DFT results

Ir2Se4Zn [P-3m1, No. 164] by r2SCAN meta-GGA -> ΔHf -0.33 eV/atom
Li2PbZnO4 [I-42m] by r²SCAN+rVV10 -> ΔHf -1.60 eV/atom
B2CGdRh2 [I4/mmm, No. 139] by r2SCAN meta-GGA -> ΔHf -0.66 eV/atom
delafossite-type copper tantalum nitride by r2SCAN meta-GGA -> ΔHf -0.70 eV/atom
lithiated spinel lithium cobaltate by r2SCAN meta-GGA -> ΔHf -1.75 eV/atom; vs experimental value: LiCoO2 (R-3m): formation enthalpy = -679.6 kJ/mol (powder, 300 K)
FHfN [P21/m, No. 11] by r2SCAN meta-GGA -> ΔHf -2.83 eV/atom
AlHKP [P3m1, No. 156] by r2SCAN meta-GGA -> ΔHf -0.62 eV/atom
Fe15Ge13 [R-3m, No. 166] by r2SCAN meta-GGA -> ΔHf -0.01 eV/atom
thallium tin trichloride (TlSnCl3) [Pnma, No. 62] by r²SCAN+rVV10 -> ΔHf -1.23 eV/atom
langbeinite-type Cs2Mg2Mo3O12 by r2SCAN meta-GGA -> ΔHf -2.45 eV/atom
GaInS3 [P-3m1, No. 164] by HSE06+D3 -> ΔHf -0.74 eV/atom
PrPd2Ga [Pnma] by r2SCAN meta-GGA -> ΔHf -0.87 eV/atom
ThRh2 [P63/mmc] by r2SCAN meta-GGA -> ΔHf -0.84 eV/atom
PbZrO3 [R3c] by r2SCAN meta-GGA -> ΔHf -2.71 eV/atom
GeO6SrTe [P312, No. 149] by r2SCAN meta-GGA -> ΔHf -1.97 eV/atom
GaNdZn [P63mc, No. 186] by r2SCAN meta-GGA -> ΔHf -0.65 eV/atom